Simulation summary

compound	space group	system	method	remark	result	expt.
Zn₂GeSiAs₄	I4̄, no. 82	-	PBE0	-	calculated smallest direct gap 2.146 eV	-
intermetallic Ta₄Nb₄MnFe	Cmmm, no. 65	uniaxially strained by +0.8% along [010]	HSE06	doubtful	energy relative to the unstrained cell 0.932 meV/atom	-
Mg2SeTe	I-42d	+2.4% biaxial strain in the (001) plane, other dimensions held	vdW-DF-cx	-	calculated smallest direct gap 2.260 eV	-
W₆Ge₂P	P6̄2m, no. 189	-	PET-OMat-S (machine-learned potential)	-	bulk modulus 248 GPa	-
intermetallic PdPtNi₈	P4/m, no. 83	-	PBEsol	-	net moment 0.6 μB per atom	-
intermetallic MoCuAl	I4mm, no. 107	-	PBEsol	without LO-TO splitting	top optical phonon 319 cm⁻¹	-
GaAl4PAs4	Imm2	-	HSE06	without LO-TO splitting	top optical phonon 433 cm⁻¹	-
intermetallic ScV₂Ga₄	I4/mmm, no. 139	-	PBEsol	-	energy of formation -0.5 eV per atom	-
InMg	P4/mmm	-	PBEsol+SOC	-	calculated band gap 0.0 eV	-
YTiN	P4/nmm	-	PBEsol+DMFT	-	largest lasting moment of a d shell in the paramagnet 0.244 μB; largest instantaneous moment of a d shell 1.585 μB; mass enhancement of the quasiparticles 1.223	-
hafnium nitride (Hf₃N₄)	C2/m, no. 12	-	PET-MAD-S 1.6 (machine-learned potential)	-	energy relative to the I-43d structure -102.0 meV/atom	-
ordered Mg₀.₈₇₅Hg₀.₁₂₅O	Cmmm, no. 65	-	PBEsol	-	hole mass (harmonic mean over directions) 1.399 m_e; shear modulus (Hill average) 93.24 GPa; Young's modulus (Hill average) 232.7 GPa; Poisson's ratio (Hill average) 0.248; longitudinal speed of sound in a polycrystal 7.374 km/s	-
intermetallic TaIrRhIn	I4̄m2, no. 119	-	HSE06	-	lowest optical phonon at the zone centre (negative if imaginary) 89.62 cm⁻¹	-
intermetallic NbIrTiAl	F4̄3m, no. 216	-	OFR2	not the ground state	volume 16 Å³ per atom	-
CuBrCl	P2₁/m, no. 11	-	rVV10	-	density 4.179 g/cm³; mean distance to the nearest neighbour 2.355 Å; lattice constant a 6.656 Å; lattice constant b 3.423 Å; lattice constant c 6.985 Å; β of the conventional cell 116.7 °	-
ZnAlGaSe₂STe	P1, no. 1	-	r2SCAN	-	mean electron mass 0.22 electron masses	-
iron germanide (FeGe₂)	I4/mcm, no. 140	uniaxially strained by -2.4% along [001]	r2SCAN	-	density of states within about 0.2 eV of the Fermi level 0.390 states/eV per atom; spin polarisation near the Fermi level -5.47 %; largest spin moment on one atom 1.946 μB; energy relative to the unstrained cell 6.821 meV/atom; uniaxial stress, positive in tension -6.658 GPa	unstrained FeGe2 (I4/mcm): ordered moment = 1.2 μB (for Fe)
Y₂Ni₂CSi₂	C2/m, no. 12	under 1.5 GPa	PBEsol	-	density of states within about 0.2 eV of the Fermi level 0.689 states/eV per atom	-
intermetallic Mn₂Mo	I4/mmm, no. 139	-	r2SCAN	doubtful	calculated band gap 0.0 eV	-
Ba3NAs	P63/mmc	-	HISS	-	calculated smallest direct gap 1.790 eV; hole mass (harmonic mean over directions) 0.308 m_e	-
Rb4Li4TeSe3	I4mm	-	mBEEF	-	volume 28 Å³ per atom	-
barium silver aluminum sulfide (BaAg₂AlS₄)	I222, no. 23	-	PBEsol	-	energy of formation -1.0 eV per atom	-
Fr2LiTl3Cl6	Amm2	-	HSE06	-	calculated band gap 3.9 eV	-
niobium tungsten oxide (Nb₃WO₈)	Pm3̄m, no. 221	uniaxially strained by +2.4% along [111]	r²SCAN-L	-	density of states within about 0.4 eV of the Fermi level 1.153 states/eV per atom; energy relative to the unstrained cell 2.470 meV/atom; uniaxial stress, positive in tension 3.917 GPa	-